Simulation summary

revPBE0 gives a ruthenium-on-lutetium substitution in M-type lutetium tantalate (1 in 4) a calculated maximum bandgap in the neighbourhood of the Fermi energy of 3.305 eV, a calculated HOMO-LUMO gap of 3.305 eV, a net spin magnetization integrated over the cell of 1 Bohr magnetons and a maximum spin magnetic moment on a single atom of 0.753 Bohr magnetons. GGA-PBEsol predicts that the (010) surface plane of Rb2NiS2 (space group Immm) (10.7 Å film) has a work function Φ of 3.43 eV. mTASK predicts that the (110) surface of Tl5BiTe4 (space group C2/m) (8.8 Å film) has a conduction band minimum below the vacuum level of 2.51 eV. MACE-MPA-0 (machine-learned potential) gives HfZr7V6Fe6W4 (space group R3m) an E_f of -0.10 eV/atom. AM05 gives Pb2SiGeO6 (space group Fm-3m) an electron effective mass of 0.23 m0. TM predicts that BaPbZr2O6 (space group R3) has a hole effective mass (harmonic mean over directions) of 1.386 m0. r²SCAN predicts that Sc substituting for La in La2Y2Zr3O12 (space group R-3) (1 in 4) has an energy of substitution of 0.43 eV. MACE-MPA-0 (machine-learned potential) predicts that the (110) surface plane of TaMoNiAl (space group F-43m) (8.7 Å film) has a surface energy of 1.86 J/m². TASK gives a tin-on-gallium substitution (site 2 of 2) in Ga3BP4 (space group P-4m2) (1 in 12) (remark: doubtful: the moment doesn't fit the electron count, so bands are partly filled on this k-mesh) a net spin magnetization integrated over the cell of 0.555 Bohr magnetons and a maximum spin magnetic moment on a single atom of 0.026 Bohr magnetons. MACE-MPA-0 (machine-learned potential) predicts that the (110) surface plane of ordered IrIn0.5Ga0.5 (space group P4/mmm) (6.3 Å film) has a surface energy of 1.44 J/m². r²SCAN gives YPd4Al3 (space group R-3m) a density of states within about 0.4 eV of the Fermi energy of 0.383 states/eV per atom. GGA-PBEsol gives SrAg2Te2 (space group I4/mmm) a hole effective mass (harmonic mean over directions) of 0.400 m0, a GH of 15.80 GPa, a Young's modulus E in the Hill approximation of 42.87 GPa, a single-crystal elastic constant C11 of 85.52 GPa and a single-crystal elastic constant C12 of 24.19 GPa. BLYP gives Cu4Al3 (space group R3m) a density of states within about 0.2 eV of the Fermi energy of 0.222 states/eV per atom. GGA-PBEsol gives the (100) surface plane of sodium chromate (space group I-42m) (8.3 Å film) a calculated smallest valence-to-conduction band gap at the same k-point of 2.648 eV. r²SCAN gives Ag substituting for Mg in Mg2Sc3Cu (space group P4/mmm) (1 in 8) a density of states within about 0.4 eV of the Fermi energy of 0.848 states/eV per atom. GGA-PBEsol predicts that PbSiGe3O9 (space group P-6c2) has an electron effective mass of 0.78 m0. HSE12s predicts that Sb substituting for Ge in Zr4Ni7Ge6 (space group Im-3m) (1 in 12) has a density of states within about 0.4 eV of the Fermi energy of 0.601 states/eV per atom. r2SCAN+D3(BJ) predicts that a carbon-on-selenium substitution (site 1 of 3) in hafnium triselenide (space group P21/m) (1 in 24) has a length of lattice vector a of 5.364 Å, a unit-cell parameter b of 3.766 Å, a lattice parameter c of 9.417 Å, a mean nearest-neighbor distance dNN of the dopant site of 1.945 Å and a ΔV_atom/V_atom of 0.126 %. r²SCAN predicts that La6SbTe3S2 (space group C2/m) has a length of lattice vector a of 7.662 Å, a unit-cell parameter b of 13.27 Å, a lattice parameter c of 7.851 Å, a D_calc of 6.173 g cm⁻³, an average nearest-neighbor distance of 3.057 Å and a lattice angle β of the conventional cell of 109.0 degrees. HSE gives HfTiMoCo (space group F-43m) (remark: doubtful: it includes the strain energy of another functional's geometry) an E_f of -0.07 eV/atom. MACE-MPA-0+D3(BJ) (machine-learned potential) predicts that a selenium-on-oxygen substitution (site 2 of 3) in sulfur trioxide (space group P21/c) (1 in 24) has an energy of substitution of 3.04 eV. When TbC3O6H3 (R3m) is measured, the ordered moment is 8.86 μB (for Tb, 1.5 K, neutron powder diffraction in a 3 T field). r²SCAN gives TbC3O6H3 (space group R3m) a density of states within about 0.4 eV of the Fermi energy of 0.214 states/eV per atom, a spin polarisation of the electronic states near the Fermi level of -100 % and a maximum spin magnetic moment on a single atom of 5.831 Bohr magnetons. GGA-PBEsol gives a (100) film of TiFePt2 (about 8 Å thick ({110} on the underlying tetragonal axes), with Mn for the outermost Fe) (remark: doubtful) a work function Φ of 4.53 eV. HSE06+D3(BJ) predicts that a neutral O interstitial in O2I (space group P21/c) (24-atom cell) has a calculated maximum bandgap in the neighbourhood of the Fermi energy of 2.745 eV and a calculated HOMO-LUMO gap of 2.745 eV. MS0 gives the (010) surface plane of Cs2SrZn2Se4 (space group C2/m) (8.4 Å film) an IP of 4.25 eV. GGA-PBEsol predicts that a bismuth-on-tungsten substitution (site 1 of 2) in TaW2MoP4 (space group P3m1) (1 in 8) has an energy of substitution of 5.17 eV. GGA-PBEsol gives W2SO5 (space group P4mm) a cell volume per atom of 17.6 Å^3/atom. HSE predicts that a (100)-oriented film of Sr4Sb2N (about 10 Å thick (on the ordered crystal's own axes), with Bi for the outermost Sb) has a work function Φ of 3.83 eV. MS1 gives Th2CuAgAs2O2 (space group P-4m2) (remark: doubtful: it includes the strain energy of another functional's geometry) a formation energy referenced to the P4/nmm phases of ThCuAsO and ThAgAsO of 22.19 meV per atom. GGA-PBEsol predicts that Sr3Mg2Au3Sn (space group Amm2) (remark: doubtful) has a density of states within about 0.2 eV of the Fermi energy of 0.610 states/eV per atom. r²SCAN gives Ti substituting for Hf (next to 10 Hf and 2 In) in Hf5In (space group P-62m) (1 in 30) an energy of substitution of 0.10 eV. r²SCAN predicts that the (110) surface plane of Zr3Mn2Au (space group P4/mmm) (4.5 Å film) (remark: doubtful) has a density of states within about 0.2 eV of the Fermi energy of 0.846 states/eV per atom.